Simulation summary

When AgGaSe2 (I-42d) is measured, the volume is 24.26 Å³/atom (diffraction). r2SCAN+D3(BJ) predicts that chalcopyrite AgGaSe2 (I-42d) has a cell volume per atom of 24.5 Å3/atom.
B3PW91 predicts that cubic AlCuCoTa (F-43m, #216) has a cell volume per atom of 13.2 Å3/atom.
LDA predicts that rhombohedral PbB2ZrS6 (R-3, #148) has a cell volume per atom of 20.7 Å3/atom.
BEEF-vdW gives tetragonal Sn8CoFe3 (P422, #89) (remark: not the ground state) a cell volume per atom of 19.5 Å3/atom.
LDA predicts that Pd3CuSn2 (P4/mmm) has a cell volume per atom of 15.8 Å3/atom.
GGA-PBEsol gives orthorhombic Al5AsSb4 (Imm2, #44) (at 1 gigapascals) a cell volume per atom of 27.5 Å3/atom.
HSE predicts that monoclinic NbSrP2O8 (C2/m, #12) has a cell volume per atom of 13.8 Å3/atom.
WC gives cubic InCa3O (Pm-3m, #221) (at 2 gigapascals) a cell volume per atom of 21.6 Å3/atom.
PET-MAD-S 1.6 (machine-learned potential) gives rhombohedral AuCs2H (R-3m, #166) a cell volume per atom of 39.4 Å3/atom.
PET-MAD-S 1.6 (machine-learned potential) predicts that orthorhombic MgIr3 (Cmmm, #65) has a cell volume per atom of 14.4 Å3/atom.
Measurements on Mo2N (I41/amd) find a volume of 11.76 Å³/atom (diffraction). vdW-DF3-opt1 gives rhombohedral dimolybdenum nitride (Mo2N) (R-3m, #166) a cell volume per atom of 11.9 Å3/atom.
WC gives LuInGa2N4 (P3m1) a cell volume per atom of 13.8 Å3/atom.
SevenNet-0 (machine-learned potential) predicts that PbFe2O4 spinel (remark: not the ground state) has a cell volume per atom of 13.4 Å3/atom.
vdW-DF2 predicts that monoclinic PtSn2S3Se3 (Cm, #8) has a cell volume per atom of 26.1 Å3/atom.
r²SCAN predicts that Al4PAsSb2 (Pmm2) has a cell volume per atom of 25.3 Å3/atom.
r²SCAN predicts that cubic Rb6OTe2 (Fm-3m, #225) has a cell volume per atom of 37.9 Å3/atom.
OFR2 gives Re2CoGa (F-43m) a cell volume per atom of 13.5 Å3/atom.
GGA-PBEsol predicts that InAl3P4 (I-42m) has a cell volume per atom of 21.5 Å3/atom.
GGA-PBEsol gives trigonal Al3In3Sb2As4 (P3m1, #156) a cell volume per atom of 27.5 Å3/atom.
r²SCAN predicts that Tl2SbBi (I-42d) has a cell volume per atom of 39.3 Å3/atom.
r²SCAN gives tetragonal SnHg2SiAs4 (I-4, #82) a cell volume per atom of 26.2 Å3/atom.
MS0 gives rhombohedral Al3B2As5 (R3m, #160) (biaxial ε∥ = -2.4%, (10-10) plane) a cell volume per atom of 18.6 Å3/atom.
PET-OMat-S (machine-learned potential) gives chalcopyrite magnesium silicon arsenide a cell volume per atom of 24.1 Å3/atom.
GGA-PBEsol predicts that ScCu2O4 (I41/a) has a cell volume per atom of 9.8 Å3/atom.
r2SCAN+rVV10 predicts that monoclinic SnGe3S4 (Pm, #6) has a cell volume per atom of 21.9 Å3/atom.
HSE gives Mg2CdZnSe4 (R3m) a cell volume per atom of 26.2 Å3/atom.
r²SCAN predicts that Zn2Cd3S2Te3 (Imm2) has a cell volume per atom of 28.3 Å3/atom.
GGA-PBEsol predicts that FeCu4S4 (I-42m) (at 4.5 GPa) has a cell volume per atom of 15.4 Å3/atom.
AM05 predicts that orthorhombic AlScN2 (Pmmn, #59) has a cell volume per atom of 9.8 Å3/atom.
GGA-PBEsol gives tetragonal SnV (I4/mmm, #139) a cell volume per atom of 18.6 Å3/atom.
r²SCAN predicts that trigonal Pd2Cu2Co (P3m1, #156) (at 16 gigapascals) has a cell volume per atom of 13.0 Å3/atom.
r²SCAN predicts that Sr2TiAlO6 (Fm-3m) has a cell volume per atom of 11.4 Å3/atom.